Computed values

* CsSnSe3 (P-1): HSE06 hybrid DFT computed least direct gap 2.14 eV
* CaThP2 (R-3m): r2SCAN meta-GGA electronic permittivity 11.33
* OsBeGe (Fdd2), element: Ge: PBEsol, harmonic lowest optical phonon at Γ (negative if imaginary) by PBEsol 139 cm⁻¹, highest phonon at Γ without the LO shift by PBEsol 519 cm⁻¹, lowest phonon among the waves that double the cell (negative if imaginary) by PBEsol 82 cm⁻¹, most imaginary phonon (negative, or 0 if there is none) by PBEsol 0 cm⁻¹, top of the phonon spectrum by PBEsol 534 cm⁻¹, mean phonon frequency by PBEsol 268 cm⁻¹
* CsBiO2 (C2/c): HSE06 hybrid DFT volume 25 Å³/atom
* SrAu5 (P6/mmm): r2SCAN meta-GGA formation energy -0.5 eV/atom
* TiP (P-6m2): r2SCAN meta-GGA density 4.14 g/cm³, cohesive energy 5.15 eV/atom, states at Fermi level 0.313 per eV per atom; vs expt.: TiP (hexagonal, P63/mmc): density = 4.08 g/cm³ (298 K)
* TaO(PO4) (P4/n): r2SCAN meta-GGA volume 12 Å³/atom; vs expt.: TaO(PO4) (P21/c): volume = 14.08 Å³/atom (diffraction)
* Pb3TeO4I2 (Amm2): r2SCAN meta-GGA electronic permittivity by r2SCAN 6.11
* ordered Sn0.5Ge0.5Te (R3m): r2SCAN+rVV10 density 5.97 g/cm³, energy above competing phases 18 meV/atom, cohesive energy 3.29 eV/atom
* LiRh2Zn (Fm-3m): r2SCAN meta-GGA (remark: the magnetic order is undecided) net magnetic moment 0.1 μB/atom
* LiBa2Ge3 (P6/mmm): r2SCAN meta-GGA density 4.93 g/cm³, energy above competing phases 31 meV/atom, cohesive energy 3.52 eV/atom, states at Fermi level 0.35 per eV per atom
* CaSc2Se4 (P2/m): r2SCAN+rVV10 computed band gap 1.0 eV